First-principles data

BiAsO4 (space group I41/amd, No. 141) by EV93 => calculated smallest direct gap 3.868 eV
La2NiFeSi4 (space group Amm2, No. 38) by DFT-r2SCAN => energy of formation -0.69 eV per atom
AgZnAs (space group P63mc) by PET-OMat-S (machine-learned potential) (remark: without LO-TO splitting) => top optical phonon 214 cm⁻¹
SrYF5 (space group C2/c) by DFT-HSE06 => volume 13.8 Å³ per atom
Ru2NiSi2 (space group P3m1, No. 156) by DFT-PBEsol => density 7.425 g/cm³, mean distance to the nearest neighbour 2.395 Å, lattice constant a 3.577 Å, lattice constant c 12.80 Å, mean distance from the Ru site to its 8 nearest neighbours 2.472 Å
AgAu2PSe4 (space group I-42m, No. 121) by vdW-DF3-opt1 => volume 24.5 Å³ per atom
Sn2GeSe6, 2D sheet, -1% equibiaxial in-plane strain by DFT-PBEsol => ionization potential 5.67 eV
KBiSe2 (space group P4/mbm, No. 127) by LAK => volume 31.7 Å³ per atom [measured: KBiSe2 (R-3m): volume 30.22 Å³/atom (298 K, diffraction)]
Sb2Te3 (space group P-3m1, No. 164), uniaxial strain ∥ [1-100]: +3%, transverse dimensions constant by HSE06+D3 => mean distance to the nearest neighbour 3.019 Å, shortest distance from Te to its first shell of neighbours 2.983 Å, longest distance from Te to its first shell of neighbours 3.163 Å
LiO3 (space group Imm2, No. 44) by vdW-DF-cx => density of states within about 0.2 eV of the Fermi level 0.199 states/eV per atom, mean Fermi velocity 3.377 10⁵ m/s
LiCrTe2 (space group P-3m1, No. 164) by TPSS => volume 22.8 Å³ per atom
V2WCr2 (space group R-3m, No. 166) by MACE-MPA-0 (machine-learned potential) => bulk modulus 275 GPa
TaVO4 (space group Pmn21, No. 31), fixed TaNbO4 cell by DFT-r2SCAN => mean distance to the nearest neighbour 1.918 Å, mean distance from the V site to its 6 nearest neighbours 2.065 Å
Ta3Ni4 (space group I4/mmm, No. 139), +1.6% equibiaxial strain in (110) by EAM (force field) (remark: doubtful: it relaxed to a cell whose proportions differ from the given one's by over 8%) => volume 13.8 Å³ per atom
MoCo4Al5 (space group P4/mmm, No. 123) by LAK => density of states within about 0.2 eV of the Fermi level 0.472 states/eV per atom
ZnO (space group R3m, No. 160) by PET-OMat-S (machine-learned potential) => volume 12.4 Å³ per atom [measured: ZnO (P63mc): volume 11.90 Å³/atom (298 K, diffraction)]